Calculated properties

When tetragonal PtAu (No. 123) is calculated with r2SCAN+rVV10, the DOS near EF (about ±0.2 eV) is 0.728 states/eV per atom and the ⟨vF⟩ is 5.342 10⁵ m/s. When oldhamite (calcium sulfide) (under 0.5 GPa) is calculated with GW (G₀W₀@PBE), the computed minimum vertical band gap is 5.091 eV. Experimentally, CaS (NaCl structure, Fm-3m) at ambient pressure has a smallest direct gap of 5.34 eV (2 K, at X). We ran PBE on trigonal Hf2MoN3 (No. 164) (cell parameters taken from Ti2MoN3) and found that its DOS near EF (about ±0.2 eV) is 0.334 states/eV per atom. When tetragonal Sr3HfTi2O9 (No. 123) (-1% (100) biaxial strain) is calculated with PBEsol, the strain energy is 3.481 meV/atom and the avg. in-plane stress (+ = tension) is -4.255 GPa. When cubic Li2O (lithium oxide) (No. 225) (+3.6% (110) biaxial strain) is calculated with PET-MAD-S 1.6 (machine-learned potential), the average volume per atom is 8.4 Å^3/atom. As measured, unstrained Li2O (Fm-3m) has a volume of 8.23 Å³/atom (diffraction). We ran WC on trigonal K2NaCl3 (No. 164) (P-3m1 site ordering, fraction of unlike pairs = 33%) and found that its computed band gap Eg is 4.88 eV. We ran PBEsol+D3 on Sn2SSe3 (C2/m) (+2% biaxial strain in the (100) plane, other dimensions held) (remark: doubtful) and found that its conduction-band effective mass is 0.09 m_0. We ran LDA on monoclinic NiCu2Al (No. 10) (+2.4% (010) biaxial strain) and found that its DOS near EF (about ±0.2 eV) is 0.424 states/eV per atom, its ⟨vF⟩ is 5.523 10⁵ m/s, its strain energy is 9.806 meV/atom and its avg. in-plane stress (+ = tension) is 5.786 GPa. When a free-standing 2D crystal of NbSSe (biaxial in-plane strain ε = +1%) is calculated with PET-OMat-S (machine-learned potential), the strain energy is 2.498 meV/atom and the avg. in-plane σ2D (tension > 0) is 1.123 N/m. We ran RPBE on rhombohedral SrAl2HfO6 (No. 155) (under 4.5 GPa) and found that its average volume per atom is 10.5 Å^3/atom. We ran LDA on cubic KGeI3 (potassium germanium iodide) (No. 221) (remark: without LO-TO splitting) and found that its highest optical phonon frequency at Γ is 99 1/cm. When orthorhombic MnFe2Ni5 (No. 21) is calculated with LDA (remark: doubtful: it includes the strain energy of another functional's geometry), the ΔEf is 0.04 eV per atom.